DFT-HSE06 run on RbBa6SrBi3Te3 in R3 finished: computed direct band gap = 1.66 eV, computed band gap including spin-orbit coupling = 1.19 eV
DFT-HSE06 run on Na2Si4O9 (sodium tetrasilicate) in P-1 finished: computed direct band gap = 6.37 eV
r2SCAN+rVV10 run on SeO2 (selenium dioxide) in P41212 finished: computed direct band gap = 3.03 eV
DFT-r2SCAN run on Mn4GeS8 in F222 finished: computed direct band gap = 0.35 eV
DFT-r2SCAN run on GaWO4F in C2/c finished: computed direct band gap = 4.56 eV
r2SCANh run on Ru2HfSi in Fm-3m finished: computed direct band gap = 0.89 eV, computed band gap including spin-orbit coupling = 0.78 eV, theoretical density = 11.78 g cm⁻³, energy above the convex hull of competing phases = -96 meV/atom
DFT-HSE06 run on rock-salt magnesium selenide finished: computed direct band gap = 3.59 eV, computed band gap including spin-orbit coupling = 2.52 eV [expt.: MgSe (zinc blende, F-43m): band gap = 4.05 eV (300 K); MgSe (zincblende, F-43m): band gap = 4.0 eV]
r2SCAN+rVV10 run on Ag2Ta4O11 in R-3c finished: computed direct band gap = 2.90 eV [expt.: band gap = 3.9 eV (powder)]